crystal & symmetry & case & functional & remark & computed band gap [eV] & expt. \\
\hline
Fr$_{4}$RbBr$_{5}$ & Immm, orthorhombic & - & optPBE-vdW & - & 3.78 & - \\
double perovskite Ca$_{2}$FeOsO$_{6}$(010) surface & - & 8.3 Å film & r2SCAN+rVV10 & doubtful: the run may have ended in a false, metastable or unconverged electronic or spin state & 0.00 & bulk Ca2FeOsO6 (P21/c): band gap = 1.2 eV \\
Zn$_{3}$SSe$_{2}$(010) surface & Cc, monoclinic & 5.9 Å film & HISS & - & 3.47 & - \\
Ge$_{3}$As$_{2}$P & C2/m, monoclinic & freestanding sheet, 2 layers & HSE12s & - & 1.56 & - \\
Hf2S3 & R-3 & (11-20) surface, 12.1 Å film & HISS & - & 0.00 & - \\
NbAuAl(11-20) surface & P-6m2, hexagonal & 10.9 Å film & DFT (PBEsol) & - & 0.00 & - \\
AlB2-type ScB$_{2}$ & - & - & DFT (r2SCAN) & - & 0.00 & band gap = 0 eV (a metal, no gap) \\
Pb$_{3}$CdSeTe$_{3}$(010) surface & Cm, monoclinic & 11.0 Å film & DFT (PBEsol) & - & 0.38 & - \\
Y$_{4}$Co$_{3}$NiSn$_{2}$ & Cm, monoclinic & - & hybrid DFT (HSE06) & - & 0.00 & - \\
CdZn$_{4}$SeTe$_{4}$ & Imm2, orthorhombic & - & r2SCAN+D3(BJ) & - & 1.60 & - \\
Ti$_{2}$ZnO(001) surface & Cmcm, orthorhombic & 4.1 Å film & hybrid DFT (HSE06) & - & 0.00 & - \\
CdZnS$_{2}$ & Cm, monoclinic & - & hybrid DFT (HSE06) & - & 2.52 & - \\
ZnSnF$_{6}$ & R-3, rhombohedral & - & sX-LDA & - & 6.85 & - \\
MnCoAlB$_{2}$ & Amm2, orthorhombic & - & DFT (PBEsol) & - & 0.00 & - \\
Hf2Nb2CN2 & Imm2 & (100) surface, 4.4 Å film & HSE03 & - & 0.00 & - \\
YSO(110) surface & Cmce, orthorhombic & 7.7 Å film & hybrid DFT (HSE06) & - & 3.04 & - \\
Zr$_{8}$Sn(110) surface & I4/mmm, tetragonal & 6.8 Å film & HISS & - & 0.00 & - \\
LiCu$_{2}$Si(110) surface & Fm-3m, cubic & 8.0 Å film & hybrid DFT (HSE06) & - & 0.00 & - \\
PdPt$_{3}$Ni$_{4}$Ge$_{2}$Ti$_{2}$ & I4mm, tetragonal & - & DFT (r2SCAN) & - & 0.00 & - \\
Cu$_{2}$HgSiS$_{3}$Se(010) surface & Cm, monoclinic & 3.9 Å film & MS0 & - & 1.45 & - \\
Fe$_{2}$Ir(110) surface & C2/m, monoclinic & 7.9 Å film & DFT-LDA & - & 0.00 & - \\
In3Ga2PAs4 & Cm & (010) surface, 8.3 Å film & DFT (PBEsol) & - & 1.07 & - \\
rock-salt TmAs & Fm-3m & - & OFR2 & - & 0.00 & - \\
Pb$_{4}$Cd$_{3}$Te$_{3}$Se$_{4}$ & Cm, monoclinic & - & hybrid DFT (HSE06) & - & 0.65 & - \\
RuCoCu(10-10) surface & P-3m1, trigonal & 6.7 Å film & DFT (r2SCAN) & - & 0.00 & - \\
Pb$_{5}$CdS$_{6}$(10-10) surface & P-3m1, trigonal & 3.6 Å film & hybrid DFT (HSE06) & - & 1.53 & - \\
SrMg$_{2}$P$_{2}$O$_{8}$(10-11) surface & P-3, trigonal & 7.8 Å film & rMS-RPBEl & - & 4.89 & - \\
Hf$_{2}$TaMoSi$_{2}$(100) surface & Pmn2$_{1}$, orthorhombic & 5.3 Å film & DFT-LDA & - & 0.00 & - \\
LaSb2O4Cl & P4/mmm & - & TM & - & 0.66 & - \\
Sc$_{3}$Ga$_{2}$N$_{5}$ & - & film with its surfaces parallel to the (001) planes, about 8 Å thick ({110} on the underlying cubic axes), with Sb for the outermost N & DFT (PBEsol) & - & 0.00 & - \\
PtTa$_{2}$S$_{4}$Se$_{2}$ & C2/m, monoclinic & freestanding sheet, 2 layers & v2-sregTM & - & 0.00 & - \\
FeIr$_{2}$Rh & - & film with its surfaces parallel to the (100) planes, about 8 Å thick ({110} on the underlying tetragonal axes), with Cr for the outermost Fe & PBEsol+DMFT & - & 0.00 & - \\